Computed values

* In₃PAs₂ [#186]: PET-OMat-S+D3(BJ) (machine-learned potential) volume per atom 28 Å3/atom
* MoW₂O₉ [#65], +3.6% equibiaxial strain in (001): DFT-PBE volume per atom 16 Å3/atom
* ordered SnS₁.₅Se₀.₅ [#156], at a pressure of 1.5 GPa: PBE+D3(BJ) volume per atom 22 Å3/atom
* molybdenum phosphide [#194]: MACE-MPA-0 (machine-learned potential) volume per atom 14 Å3/atom [measured: MoP (P-6m2): volume 14.35 Å³/atom (diffraction)]
* Mo3TiS8 [P-6m2]: r2SCAN+D3(BJ) volume per atom 18 Å3/atom
* TiAsCl [#156]: DFT (LDA) volume per atom 20 Å3/atom
* GeZrO3 [P4mm]: AM05 volume per atom 14 Å3/atom
* In2CS [P3m1], +1% biaxial strain in the (0001) plane: DFT-PBE volume per atom 22 Å3/atom
* NiCoFe₂ [#10], -1% [010] uniaxial strain: PET-OMat-S (machine-learned potential) volume per atom 11 Å3/atom
* ScIn3N4 [P-43m]: DFT-PBEsol volume per atom 15 Å3/atom
* HfW3C2 [P63/mmc], +1% biaxial strain in the (0001) plane: vdW-DF-cx volume per atom 13 Å3/atom
* ordered Ta₀.₃₇₅Nb₀.₆₂₅ [#47]: MACE-MPA-0 (machine-learned potential) volume per atom 18 Å3/atom